Within r²SCAN+rVV10, orthorhombic RbVO3 [Pbcm] is found to have a calculated band gap of 3.45 eV. Experimentally, it has a band gap of 3.1 eV (powder, 295 K, diffuse reflectance).
monoclinic Cs2Zn3SnP4 [Cm] was studied in HSE06 hybrid DFT, where its calculated band gap equals 0.82 eV.
Ca4HfN4 [P-1] was studied in HSE06 hybrid DFT, where its calculated band gap equals 2.17 eV.
Within r²SCAN0, monoclinic Ca23CrZr4O32 [P2/m] is found to have a calculated band gap of 4.45 eV.
pyrochlore Nd2Zr2O7 was studied in HSE06 hybrid DFT (remark: 4f levels left out), where its calculated band gap equals 5.12 eV.
tetragonal CuAg [P4/mmm] was studied in r2SCAN meta-GGA, where its calculated band gap equals 0.00 eV.
Within HSE06 hybrid DFT, tetragonal SmBi3O4Cl4 [P4mm] (remark: 4f levels left out) is found to have a calculated band gap of 3.69 eV.
Within B3LYP, HgZn15Ga8O16N8 [P1] is found to have a calculated band gap of 2.62 eV.
Within r2SCAN meta-GGA, monoclinic Gd3LuTa12O36 [Cm] is found to have a calculated band gap of 3.87 eV.
Within r2SCAN meta-GGA, rhombohedral Co4Ga3Ge [R-3m] is found to have a calculated band gap of 0.00 eV.
Sc2Ge2O7 [Fd-3m] was studied in HSEsol, where its calculated band gap equals 5.65 eV.
rhombohedral Al2(SeO4)3 [R-3] was studied in HSE06 hybrid DFT, where its calculated band gap equals 5.80 eV.
t-Te was studied in r²SCAN+rVV10, where its calculated band gap equals 0.31 eV. Experiment gives it a band gap of 0.33 eV (0 K).
Within r2SCAN meta-GGA, orthorhombic Ru3Al2B2 [Cmmm] is found to have a calculated band gap of 0.00 eV.
tetragonal Ba24Ge7MoO40 [I-4m2] was studied in r²SCANh, where its calculated band gap equals 1.62 eV.
Cu2AlS3 [Cc] was studied in HSE06 hybrid DFT, where its calculated band gap equals 0.00 eV.
FeGeSi30 [P1] was studied in evGW0, where its calculated band gap equals 0.95 eV.
cubic Cu3VS4 [P-43m] was studied in HSE06 hybrid DFT, where its calculated band gap equals 2.05 eV. Experimentally, Cu3VS4 (P-43m) has an optical gap of 1.3 eV (at an unstated temperature, by infrared absorption).
monoclinic Mg2NbN3 [C2/c] was studied in r2SCAN meta-GGA, where its calculated band gap equals 1.36 eV.
Within HSE06 hybrid DFT, rhombohedral IrAl31Sb8As24 [R3m] is found to have a calculated band gap of 0.77 eV.
monoclinic HfSe3 [P21/m] was studied in HSE06+D3, where its calculated band gap equals 0.64 eV. Measurements on it find an optical gap of 1.02 eV (ZrSe3 type, diffuse reflectance spectroscopy).
Within DD-RSH-CAM with spin-orbit coupling, rhombohedral CdInAsS [R3m] is found to have a calculated band gap of 0.97 eV.
trigonal Y4ZrSi3 [P-31m] was studied in r2SCAN meta-GGA, where its calculated band gap equals 0.00 eV.
tetragonal Ga2SeS2 [I41md] was studied in an optimally tuned hybrid with spin-orbit coupling, where its calculated band gap equals 4.20 eV.
orthorhombic TiO(SO4) [Pnma] was studied in HSEsol, where its calculated band gap equals 3.78 eV.
CaTi2O5 [Pmmn] was studied in GW (G₀W₀@r²SCAN), where its calculated band gap equals 5.54 eV.
Within DD-r²SCANH with spin-orbit coupling, monoclinic Mg5CdS6 [C2/m] is found to have a calculated band gap of 3.81 eV.
rhombohedral CaHf(BO3)2 [R-3] was studied in HSE06 hybrid DFT, where its calculated band gap equals 7.00 eV.
rhombohedral DyZnPO [R-3m] was studied in an optimally tuned hybrid (remark: 4f levels left out), where its calculated band gap equals 2.09 eV.
Within DD-r²SCANH with spin-orbit coupling, Mg4ZnSe5 [Cmc21] is found to have a calculated band gap of 4.13 eV.
Zn2Si2As3P [C2] was studied in r²SCAN+rVV10, where its calculated band gap equals 1.35 eV.
ferroelectric orthorhombic HfO2 was studied in an optimally tuned hybrid with spin-orbit coupling, where its calculated band gap equals 6.68 eV. In the lab, HfO2 (phase not stated) shows a band gap of 5.8 eV (approximate).